Simulation summary

crystal; symmetry; system; functional; remark; result; experiment
GeSSnTe; R3m; -; MACE-MPA-0 (machine-learned potential); -; "elastic constant C44 15.86 GPa; Poisson's ratio (Hill average) 0.316; longitudinal speed of sound in a polycrystal 3.194 km/s; transverse speed of sound in a polycrystal 1.655 km/s; elastic Debye temperature 182.9 K"; -
CuLiS2; Pnnm; -4.5% isotropic strain within the (010) plane; vdW-DF2; -; "energy relative to the unstrained cell 18.90 meV/atom; mean in-plane stress, positive in tension -3.812 GPa"; -
CuMgO3; R-3; -; GGA-PBE; -; "shear modulus (Hill average) 62.87 GPa; Young's modulus (Hill average) 164.8 GPa; elastic constant C11 247.4 GPa; elastic constant C12 118.3 GPa; elastic constant C13 94.39 GPa; elastic constant C33 206.2 GPa"; -
Hf3Zr; Pmm2; -1.2% isotropic strain within the (010) plane; GGA-PBEsol; -; "lattice constant a 3.131 Å; lattice constant b 5.070 Å; lattice constant c 5.416 Å; density 12.10 g/cm³; mean distance to the nearest neighbour 3.110 Å; shortest distance from Hf to its first shell of neighbours 3.108 Å"; -
Cs2TeCl6; Fm-3m; -; LDA; -; "density 3.952 g/cm³; mean distance to the nearest neighbour 2.753 Å; lattice constant a 10.06 Å; mean distance from the Cs site to its 12 nearest neighbours 3.557 Å"; density = 3.501 g/cm³ (K2PtCl6 type, 298 K, pycnometry in toluene), a = 10.47 Å (K2PtCl6 type (J1_1))
Tl-2201 (Tl2Ba2CuO6); I4/mmm; -; GGA-PBE; -; magnetic moment 0.0 μB per atom; -
lanthanum scandate (LaScO3); P3m1; -; GGA-PBEsol; -; hole mass (harmonic mean over directions) 1.971 m_e; -
Hf2S6V; -; 2D form; GGA-PBE; -; "mean distance to the nearest neighbour 2.463 Å; height between the outermost atoms 2.970 Å; lattice constant a 3.533 Å; lattice constant b 18.31 Å; mean distance from the Hf site to its 6 nearest neighbours 2.536 Å"; -
cubic silver tantalate; -; -; GGA-PBE; without LO-TO splitting; highest zone-center phonon 526 cm⁻¹; -
AsIn2Sb; I2_12_12_1; -; GGA-PBE; -; "density 5.380 g/cm³; mean distance to the nearest neighbour 2.735 Å; lattice constant a 6.420 Å; lattice constant b 6.423 Å; lattice constant c 25.53 Å"; -
high quartz (silica); -; -; GGA-PBE; -; theoretical band gap 5.7 eV; SiO2 (amorphous, fused silica): band gap = 9.0 eV (298 K)
GeS5Se3Sn3; Pm; +1.6% equibiaxial strain in (001), other strain components zero; PBE+D3(BJ); -; theoretical band gap 0.5 eV; -
aluminum (Al); Fm-3m; -; GGA-PBE; -; "density of states within about 0.2 eV of the Fermi level 0.395 states/eV per atom; mean Fermi velocity 15.07 10⁵ m/s; shear modulus (Hill average) 31.53 GPa; Young's modulus (Hill average) 83.45 GPa; elastic constant C11 114.4 GPa; elastic constant C12 60.73 GPa"; shear modulus = 25 GPa (fcc, 298 K), Young's modulus = 70 GPa (fcc), C11 = 106.75 GPa (single crystal, 298 K), C12 = 60.9 GPa (fcc, single crystal, 298 K)
Sr2CaTi2O7; I4mm; +1.5% biaxial strain in the (100) plane; revPBE; -; hole mass (harmonic mean over directions) 1.436 m_e; -
lonsdaleite (carbon); P6_3/mmc; -; LAK; -; volume 6 Å³ per atom; volume = 5.56 Å³/atom (diffraction)
Al6CoRh; P-6m2; -; PET-OMat-S (machine-learned potential); -; formation energy -0.5 eV per atom; -
CdBe3S2Te2; Cmm2; -; SevenNet-0 (machine-learned potential); -; formation energy -0.5 eV per atom; -
sphalerite (zinc sulfide); -; +3% equibiaxial strain in (001), other strain components zero; PBE+D3; -; "energy relative to the unstrained cell 18.48 meV/atom; mean in-plane stress, positive in tension 4.476 GPa"; -
Nb3O8Ru; R-3; -; r²SCAN; -; volume 11 Å³ per atom; -
CuZr; Cm; +2% equibiaxial strain in (010), other strain components zero; GGA-PBEsol; -; "mean distance to the nearest neighbour 2.640 Å; shortest distance from Zr to its first shell of neighbours 2.725 Å; longest distance from Zr to its first shell of neighbours 3.408 Å"; -
AlGaO3; Cm; +2% isotropic strain within the (001) plane; GGA-PBEsol; -; "longest distance from Ga to its first shell of neighbours 2.109 Å; strain normal to the (001) plane -1.090 %"; -
C4MoZr3; C2/m; -; GGA-PBE; -; density of states within about 0.2 eV of the Fermi level 0.352 states/eV per atom; -
Ga2AlPAs2; Imm2; -; mBJ; -; electron effective mass 0.13 electron masses; -
Mn3PtRu2Sb3; P3m1; -; r²SCAN; -; magnetic moment 1.1 μB per atom; -
Nb2Se5; I4/mmm; -; AM05; -; formation energy -0.3 eV per atom; -
CN4Ti4V; R3m; uniaxial [0001] strain of -1%; GGA-PBE; -; volume 9 Å³ per atom; -
Li2InPb; Fm-3m; -; GGA-PBEsol; -; volume 20 Å³ per atom; -
SbTeTh; P4/nmm; -; SevenNet-0 (machine-learned potential); -; volume 30 Å³ per atom; -
AlBi2Ga; P-4m2; uniaxially strained by +2% along [001], zero transverse strain; HSE; -; theoretical band gap 0.0 eV; -
Zr3Si3N8; R3; -2.4% biaxial strain in the (0001) plane; r²SCAN; -; volume 11 Å³ per atom; -
1T-hafnium diselenide; -; +0.5% isotropic strain within the (0001) plane; r²SCAN+rVV10; -; volume 25 Å³ per atom; -
MoReS2Te2; Imm2; +1% isotropic strain within the (010) plane; r²SCAN; -; "lattice constant a 7.085 Å; lattice constant b 7.284 Å; lattice constant c 10.43 Å; density 7.422 g/cm³; mean distance to the nearest neighbour 2.499 Å; shortest distance from Re to its first shell of neighbours 2.343 Å"; -